Na2FeSnS4 (space group Fmm2) by PET-OMat-S (machine-learned potential) => θ_D from elastic constants 197.3 K
TaZrCo4Mo2 (space group P-4m2) by PET-OMat-S (machine-learned potential) => G_H 52.84 GPa, aggregate Young's modulus Y (VRH) 144.0 GPa, C11 263.3 GPa, C12 111.0 GPa, C13 153.0 GPa, C33 208.6 GPa
Pb2SnSSe2 (space group Imm2) by DFT-PBEsol => bulk modulus B_0 55 GPa
Th4N2Bi2SO (space group #21) by DFT-HSE06 => ΔE_f -1.81 eV per atom
CsMnRuO6 (space group #162) by DFT-r2SCAN => mean atomic volume 16.4 A^3/atom
FeCo4Si2 (space group #166) by DFT-PBEsol => total magnetic moment per atom 0.62 μB/atom
orthorhombic CZSiS, uniaxial strain ∥ [010]: +4.5% by DFT-r2SCAN => mean atomic volume 18.2 A^3/atom [experiment: unstrained Cu2ZnSiS4 (Pmn21): volume 18.26 Å³/atom (296 K, diffraction)]
Zn4S2SeTe (space group P3m1), +2% uniaxial strain along [0001], other dimensions held by HSE06@PBE => computed VBM–CBM gap 0.95 eV
Ba5P2OSe (space group #123) by DFT-HSE06 => computed VBM–CBM gap 1.30 eV
C6H16Cu2N2O12 (space group #2), 1 GPa by rev-vdW-DF2 => mean atomic volume 8.7 A^3/atom [experiment: C6H16Cu2N2O12 (P-1) at ambient pressure: volume 9.22 Å³/atom (293 K, diffraction)]
MoWCo4Ni2 (space group #65), under biaxial strain of -1.2% in the (010) plane by DFT-r2SCAN => mean atomic volume 11.3 A^3/atom
Pt3Hg5 (space group #65) by DFT (LDA) (remark: doubtful: it includes the strain energy of another functional's geometry) => ΔE_f 0.03 eV per atom